Calculated properties

Compound; Space group; Case; Theory; Remark; Result; lab value
SnGeSi4(010); Imm2, No. 44; 8.0-Å-thick slab passivated with hydrogen; DFT-LDA; -; calculated band gap 0.89 eV; -
hcp Al(10-10); P6_3/mmc, No. 194; 12.3 Å thin film; DFT (PBE); -; work function 4.02 eV; Al (Fm-3m): work function = 4.2 eV (average value)
Ta2NbN3; Amm2, No. 38; oxygen replacing nitrogen (O_N) (next to 4 Nb and 2 Ta), 1 out of 15; MACE-MPA-0 (machine-learned potential); -; substitution energy -0.47 eV; -
InGaSeTe; R3m; sheet, 2 layers; PBE+D3(BJ); doubtful; ionization potential 4.80 eV; -
AgLiS; F-43m, No. 216; -; DFT (PBE); -; "lattice constant a 6.016 Å; density 4.480 g/cm³; mean distance to the nearest neighbour 2.605 Å; mean distance from Ag to its 4 nearest neighbours 2.605 Å"; -
Ga6P3AsSb2; Pm, No. 6; sulfur replacing phosphorus (S_P) (site 2 of 3), 1 out of 6; PBE+D3(BJ); -; calculated gap between filled and empty levels 0.000 eV; -
hexagonal FeGe(10-10); -; 15.6 Å thin film; DFT (r2SCAN); doubtful: it includes the strain energy of another functional's geometry; surface energy 1.27 J/m2; -
α-GeSe; Pnma, No. 62; sheet, number of layers: 3; HSE06@PBE; -; electron affinity 3.47 eV; GeSe (Pnma): electron affinity = 4.27 eV (ionisation energy less the band gap)
Hf2ZrSnSi4O16; P-4m2; -; DFT (PBEsol); -; calculated band gap 3.26 eV; -
full-Heusler NbFe2Al; Fm-3m, No. 225; neutral niobium vacancy (V_Nb), 32-site supercell, all Δμ = 0 relative to the elemental phases; LAK; doubtful: it includes the strain energy of another functional's geometry; formation energy 3.26 eV; -
In2TeP; R-3m, No. 166; selenium replacing phosphorus (Se_P), 1 out of 7; DFT (r2SCAN); -; density of states within about 0.4 eV of the Fermi level 0.226 states/eV per atom; -
WMoS4; P-6m2; Sb substituting for Mo, under +2.25% of biaxial strain in the (0001) plane, 11.1% Sb; PBE+D3(BJ); -; "lattice constant a 3.223 Å; lattice constant c 11.99 Å; mean distance from the doped site to its 6 nearest neighbours 2.547 Å; change in volume per atom -0.342 %"; -
4H-Cu(0001); P6_3/mmc, No. 194; 10.3 Å thin film; DFT (PBEsol); -; density of states within about 0.2 eV of the Fermi level 0.328 states/eV per atom; -
MgPt2Al; P2_1, No. 4; -; DFT (r2SCAN); -; volume 15.2 Å³/atom; -
MoSi2-type OsAl2; -; cadmium replacing aluminum (Cd_Al), 1-in-32 doping, with -1.6% equibiaxial strain parallel to (001); DFT (PBE); doubtful; "net spin moment of the cell 0.254 μB; largest spin moment on one atom 0.005 μB"; -
Ga3AlP3As; R3m, No. 160; neutral aluminum vacancy (V_Al), 32-site supercell; DFT (PBE); -; largest spin moment on one atom 0.119 μB; -
Mg3Au; P63/mmc; (0001) surface, 4.3 Å film; DFT (PBEsol); doubtful: it includes the strain energy of another functional's geometry; surface energy 0.91 J/m2; -
rock-salt ZrN(110); Fm-3m, No. 225; 8.1 Å thin film; optB88-vdW; doubtful: it includes the strain energy of another functional's geometry; surface energy 2.98 J/m2; -
RuCoGaAl(110); P4mm, No. 99; 4.2 Å thin film; DFT (PBE); -; calculated band gap 0.00 eV; -
Ni4Mn3Al; Im-3m; -; DFT (PBE); doubtful: it includes the strain energy of another functional's geometry; energy of mixing from NiAl and NiMn in the Pm-3m structure -0.183 meV/atom; -
Ti2HfCN2; I4/mmm, No. 139; -; DFT (r2SCAN); -; formation energy -1.61 eV/atom; -
alpha-AuTi3; Pm-3m; -; DFT (r2SCAN); -; volume 16.7 Å³/atom; volume = 17.83 Å³/atom (diffraction)
Y3Ru(010); Pnma, No. 62; 13.6 Å thin film; DFT (PBEsol); -; "mean distance to the nearest neighbour 2.754 Å; distance between the film's outermost nuclei 12.28 Å; shortest distance between two atoms 2.690 Å"; -
SnPt2S3Se3; Cm; -; PBE+D3(BJ); -; "lattice constant a 12.38 Å; lattice constant b 3.703 Å; lattice constant c 8.185 Å; density 7.526 g/cm³; mean distance to the nearest neighbour 2.452 Å; β of the conventional cell 97.84 °"; -